Computed values

* Ti2TcB4 (Imm2): r²SCAN formation energy -0.9 eV/atom
* Sr2UN3Cl (P-6m2): r²SCAN volume 20 Å³/atom
* MgNiGe2 (Pbam): r²SCAN density 6.11 g/cm³, energy above competing phases 130 meV/atom, cohesive energy 3.67 eV/atom, states at Fermi level 0.32 per eV per atom
* Mg2Pb (Fm-3m): r²SCAN volume 27 Å³/atom; vs measured: volume 26.38 Å³/atom (293 K, diffraction)
* monoclinic SrAl₄O₇ (strontium dialuminate) (C2/c): HSE06 theoretical band gap 5.6 eV; vs measured: SrAl4O7 (C2/c): optical gap 5.11 eV (powder, doped with 15% Dy3+, combustion synthesis, UV absorption)
* trigonal In1 Pt2 S3 (P-3m1): r²SCAN formation energy -0.5 eV/atom
* orthorhombic Rb1 S4 Ta2 (Pmm2): r²SCAN net magnetic moment 0.0 μB/atom
* tetragonal Cs1 Mg1 Na2 P1 (P4/nmm): r2SCAN+rVV10, for the best-conducting or the mean polarisation energy of the lowest plasmon for the best-conducting or the mean polarisation 1.91 eV
* Tl2Ba3I8 (C2): r2SCAN+rVV10 formation energy -1.6 eV/atom
* orthorhombic Pt1 S1 Sn1 (Pca2₁): DD-r2SCANH with spin-orbit coupling theoretical band gap 1.0 eV
* orthorhombic Ag1 Bi2 O6 Sr1 (Cmmm): GGA-PBEsol theoretical band gap 0.0 eV
* trigonal As2 Li3 Lu1 (P-3m1): HSE06, on the structure from r2SCAN, of the electrons alone, at long wavelengths birefringence in HSE06 0.028, refractive index in HSE06 3.199
* triclinic Be1 Cl6 Li1 Tl1 (P1): r2SCAN+rVV10 density 3.44 g/cm³, cohesive energy 3.16 eV/atom
* tetragonal Cu1 Li3 Se4 Ti1 (P-42m): r2SCAN+rVV10 volume 22 Å³/atom
* ScBeB4 (Cmmm): LDA depth of absorption at 30.4 nm by TDDFT 11.6 nm, depth of absorption at 58.4 nm by TDDFT 11.0 nm, reflectance at 30.4 nm by TDDFT 2.44 %, reflectance at 58.4 nm by TDDFT 25.6 %
* YGa2 (P6/mmm): r²SCAN resistivity at 300 K of a square wire 8 nm wide in r2SCAN 37.7 μΩ cm